DFT results

Dy2NiSb4 [P-4m2]
functional: r2SCAN+rVV10, Reuss's bound at 300 K
bulk modulus in the Reuss approximation at T = 300 K from the r2SCAN meta-GGA: 75.5 GPa

Ti2TcFe [Fm-3m]
functional: r2SCAN
maximum local magnetic moment: 1.39 μB
μ<sub>0M</sub>: 0.10 T
magnitude of the spin polarisation P at the Fermi energy: 40 %
E(lowest non-FM order) − E(FM): 54 meV per magnetic atom

Ca3SbN [Pm-3m]
functional: r2SCAN
average volume per atom: 23 Å³ per atom
experiment: volume = 22.87 Å³/atom (diffraction)

Zn<sub>24</sub>InGa<sub>23</sub>O<sub>24</sub>N<sub>24</sub> [Cm]
functional: r2SCAN
average volume per atom: 12 Å³ per atom